- ordered In0.5Ga2.5N2As (Cm): DFT-PBEsol ΔEf -0.23 eV/atom
- AuAgZn2 (Fm-3m): revTPSS volume 14.9 Å³/atom [lab value: volume 15.60 Å³/atom (diffraction)]